{"compound": "orthorhombic GeS", "space_group": "Pnma", "system": "sheet, 4 layers", "method": "DFT-LDA", "ionisation energy [eV]": 5.11, "measured": "GeS (orthorhombic layered, Pnma): ionisation energy = 5.74 eV (XPS)"}
{"compound": "WMoS₂Se₂", "space_group": "No. 8", "system": "isolated sheet, 1 layer", "method": "HSE06@PBE", "ionisation energy [eV]": 5.59}
{"compound": "Ga₃AsN₂ (110)", "space_group": "No. 36", "system": "10.3 Å film", "method": "r2SCAN+rVV10", "ionisation energy [eV]": 5.66}
{"compound": "LiAuI₄", "space_group": "No. 14", "system": "isolated sheet, 2 layers", "method": "HSE06@PBE", "ionisation energy [eV]": 6.57}
{"compound": "Al₂TeSe", "system": "isolated sheet", "method": "DFT (PBEsol)", "remark": "doubtful", "ionisation energy [eV]": 5.21}
{"compound": "BiSbSeTe₂", "space_group": "No. 160", "system": "isolated sheet, 2 layers", "method": "PBE+D3(BJ)", "remark": "doubtful", "ionisation energy [eV]": 4.96}
{"compound": "Li₃LaBi₂", "system": "slab model of the (101̄0) surface, about 12 Å thick", "method": "PBE+D3", "ionisation energy [eV]": 3.68}
{"compound": "HgZnSeTe (112̄0)", "space_group": "No. 156", "system": "10.8 Å film", "method": "DFT (PBEsol)", "ionisation energy [eV]": 5.31}
{"compound": "In₂GaP₃ (112̄0)", "space_group": "No. 156", "system": "8.1 Å film", "method": "DFT-LDA", "ionisation energy [eV]": 5.46}
{"compound": "ZrO2", "system": "(100) film, about 10 Å thick, with S for the outermost O", "method": "revPBE", "ionisation energy [eV]": 6.40}
{"compound": "CuPt-ordered InGaAs2", "space_group": "R3m", "system": "(11-20) surface, 6.3 Å film", "method": "PBEsol+D3", "ionisation energy [eV]": 5.03}
{"compound": "CsRbFCl (110)", "space_group": "No. 99", "system": "6.3 Å film", "method": "DFT (PBE)", "ionisation energy [eV]": 5.81}
{"compound": "molybdic anhydride-II", "system": "isolated sheet, 2 layers", "method": "HSE06@PBE", "ionisation energy [eV]": 9.57, "measured": "MoO3 (Pnma): ionisation energy = 9.5 eV"}
{"compound": "Mo₂SeTe₃", "space_group": "No. 31", "system": "isolated sheet, 1 layer", "method": "vdW-DF-C09", "remark": "doubtful", "ionisation energy [eV]": 4.85}
{"compound": "GeSiO₄ (100)", "space_group": "No. 113", "system": "4.4 Å film", "method": "r2SCAN meta-GGA", "ionisation energy [eV]": 8.31}
{"compound": "MgLiP (101̄0)", "space_group": "No. 189", "system": "11.3 Å film", "method": "DFT (PBEsol)", "ionisation energy [eV]": 3.83}
{"compound": "HgZrS₃ (112̄0)", "space_group": "No. 167", "system": "6.6 Å film", "method": "WC", "ionisation energy [eV]": 5.92}
{"compound": "LiAgF₂ (101̄0)", "space_group": "No. 166", "system": "4.3 Å film", "method": "DFT (PBEsol)", "ionisation energy [eV]": 4.88}
{"compound": "MnZnS2", "space_group": "P3m1", "system": "(11-20) surface, 3.8 Å film", "method": "HSE06 hybrid DFT", "remark": "not the ground state", "ionisation energy [eV]": 6.32}
{"compound": "α-SnSe", "space_group": "Pnma", "system": "sheet, 3 layers", "method": "r2SCAN+rVV10", "ionisation energy [eV]": 4.57, "measured": "SnSe (orthorhombic (GeS-type, Pnma)): ionisation energy = 4.92 eV ((100) face, XPS secondary cut-off)"}
{"compound": "Sb₆SSe₂Te₆", "space_group": "No. 8", "system": "isolated sheet, 2 layers", "method": "r2SCAN+D3(BJ)", "remark": "doubtful", "ionisation energy [eV]": 4.48}
{"compound": "δ-H₄NBr (110)", "system": "8.4 Å film", "method": "TPSS", "ionisation energy [eV]": 5.55}
{"compound": "zinc-blende SiGe (110)", "space_group": "No. 216", "system": "5.9 Å film, hydrogen-capped", "method": "DFT (PBE)", "ionisation energy [eV]": 4.72}
{"compound": "aluminium arsenide", "system": "slab model of the (110) surface, about 14 Å thick", "method": "DFT (PBEsol)", "ionisation energy [eV]": 5.37}
{"compound": "potassium sulfhydrate (010)", "space_group": "No. 11", "system": "12.2 Å film", "method": "DFT (PBEsol)", "ionisation energy [eV]": 4.91}
{"compound": "potassium aluminium tetrafluoride (100)", "space_group": "No. 119", "system": "11.0 Å film", "method": "r2SCAN+rVV10", "ionisation energy [eV]": 9.29}
{"compound": "In₅GaSe₆", "space_group": "No. 8", "system": "isolated sheet, 1 layer", "method": "HSE06@PBE", "remark": "doubtful", "ionisation energy [eV]": 6.32}
{"compound": "delafossite YCuO₂ (112̄0)", "space_group": "No. 166", "system": "5.3 Å film", "method": "revPBE", "ionisation energy [eV]": 3.28}
{"compound": "Ca₃H₂I₄ (100)", "space_group": "No. 139", "system": "13.4 Å film", "method": "r2SCAN meta-GGA", "ionisation energy [eV]": 6.37}
{"compound": "gallium(III) antimonide", "system": "slab model of the (110) surface, about 9 Å thick", "method": "revPBE", "ionisation energy [eV]": 4.32}
{"compound": "dipotassium telluride (111)", "space_group": "No. 225", "system": "19.0 Å film", "method": "DFT (PBE)", "ionisation energy [eV]": 3.52}
{"compound": "MgZnO₂ (001)", "space_group": "No. 141", "system": "8.5 Å film", "method": "PBE0@PBE", "ionisation energy [eV]": 6.28}